DFT results

HSE12 run on Ti₄C₂PSe [P-6m2, #187] finished: DOS near E_F (about ±0.4 eV) = 0.288 states/eV per atom
PET-OMAD-S (machine-learned potential) run on Ga₂AlBAs₄ [Cm, #8], point defect C_As (site 1 of 4), 1 in 36 finished: substitutional energy = 1.42 eV
rVV10 run on SiP [R-3m], sheet, 2 layers finished: calculated E_g (direct) = 2.036 eV; vs measured: bulk SiP (Cmc21): band gap = 1.71 eV
PBEsol+DMFT run on Co2FeSi [Fm-3m], W substituting for Si, 1 in 8 finished: largest long-lived d-shell local moment in the paramagnetic state = 2.414 μB, maximum instantaneous local moment of a d shell = 2.645 μB
DFT (r2SCAN) run on chromium diphosphide (CrP₂), (100) slab, about 7 Å thick finished: calculated bandgap energy = 0.00 eV
mBJ run on Sn₂SiGeO₈ [C2, #5] finished: calculated widest gap in the density of states around E_F = 4.959 eV, calculated energy gap between occupied and unoccupied states = 4.959 eV
DFT (r2SCAN) run on SrMgAu₂Ga₂(10-10) [P-3m1, #164], 15.4 Å film finished: DOS near E_F (about ±0.2 eV) = 0.439 states/eV per atom
DFT (r2SCAN) run on La₂Sc₂BiSb(100) [I4mm, #107], 6.8 Å film finished: vacuum work function = 3.18 eV
optB88-vdW run on Mn2Se3 [R-3] finished: magnetic moment per atom = 1.08 μB per atom
r²SCAN+rVV10 run on Pt₆Ni₅Si(010) [Cmmm, #65], 11.5 Å film finished: vacuum work function = 5.25 eV
DFT (r2SCAN) run on SrRu2GeP [I4mm], neutral O interstitial, 25-atom cell, from the pure elements finished: E_form = -2.87 eV
BLYP run on SrZnSb₂ [I4/mmm, #139], point defect V_Sr⁰, 40-atom cell, from the pure elements (remark: doubtful: it includes the strain energy of another functional's geometry) finished: E_form = 2.37 eV
hybrid DFT (HSE06) run on CaTl2Br4 [C2/m], (100) surface, 12.2 Å film finished: calculated bandgap energy = 4.33 eV
DFT (PBEsol) run on Sc₃AlTe₆ [R-3, #148] finished: B_0 = 39 GPa
evGW@r²SCAN run on o-hafnium oxide [Pca2₁, #29] finished: calculated widest gap in the density of states around E_F = 6.588 eV, calculated energy gap between occupied and unoccupied states = 6.588 eV; vs measured: HfO2 (phase not stated): band gap = 5.68 eV
optPBE-vdW run on ZnP2O4H4 [Pmma], F substituting for O (2-fold site), 1 in 16 finished: calculated widest gap in the density of states around E_F = 3.431 eV, calculated energy gap between occupied and unoccupied states = 0.000 eV